Simulation summary

compound, space group, system, theory, remark, result, experiment
Al3InSb2As2, "R3m, #160", "under biaxial strain of -2.25% in the (0001) plane, other dimensions fixed", PBEsol, -, E(ε) − E(0) 12.25 meV per atom; average of the two in-plane principal stresses (tension taken as positive) -3.262 GPa, -
massicot (lead(II) oxide), -, -, HSE06+D3, -, computed minimum direct energy gap 3.459 eV, "PbO (P4/nmm): smallest direct gap 2.84 eV (300 K, optical absorption)"
C6H7N3OS, "P2_1/c, #14", -, rVV10, -, volume 10.3 Å3/atom, "volume 10.88 Å³/atom (293 K, diffraction)"
TiNb2GeC4, "P3m1, #156", in the unit cell of Nb2TiSiC4, MACE-MPA-0 (machine-learned potential), -, single-crystal elastic constant C44 40.15 GPa; νH 0.393; longitudinal sound velocity vl (polycrystalline) 6.414 km s⁻¹; transverse elastic wave velocity in the polycrystal 2.690 km s⁻¹; Debye characteristic temperature from elastic data 385.5 K, -
InB3N2As2, "Pmm2, #25", -, rev-vdW-DF2, -, E_f 0.36 eV atom⁻¹, -
PdNi2InSb, P3m1, +1% biaxial strain in the (0001) plane, BEEF-vdW, -, volume 17.4 Å3/atom, -
MgBeO2, "I-42d, #122", -, RS-DDH, -, computed energy band gap 7.87 eV, -
C17H10N5O8S4, "P-1, #2", -, HSE06+D3(BJ), -, computed energy band gap 1.04 eV, -
gurimite (barium orthovanadate), -, (0001)-plane biaxial strain: +2%, HSE06, -, volume 16.3 Å3/atom, unstrained Ba3V2O8 (R-3m): volume 15.70 Å³/atom (diffraction)
VMnSe3, "P2_1/m, #11", "under biaxial strain of +2.25% in the (001) plane, other dimensions fixed", r²SCAN+rVV10, -, highest spin moment of any atom 3.861 μB; E(ε) − E(0) 5.847 meV per atom; average of the two in-plane principal stresses (tension taken as positive) 1.943 GPa, -
SnNi6Ca2C, "R-3m, #166", -, PBEsol, -, volume 14.7 Å3/atom, -
LiB3S5, "P1, #1", -, HSE06, -, computed energy band gap 3.37 eV, -
Cu4Ti3, "I4/mmm, #139", (001)-plane biaxial strain: -1.2%, PET-OMat-S (machine-learned potential), -, E(ε) − E(0) 2.516 meV per atom; average of the two in-plane principal stresses (tension taken as positive) -2.368 GPa, -
In3AgAu3Pd2, "P-62m, #189", under an applied pressure of 5 GPa, MVS, doubtful, density of states within about 0.2 eV of the Fermi energy 0.280 states/eV per atom, -
ScGe2SbTe5, P3m1, at 1 GPa, rev-vdW-DF2, -, computed energy band gap 0.35 eV, -
FeLu2O4, "I4/mmm, #139", -, PBEsol, -, magnetic moment 0.35 μ_B/atom, -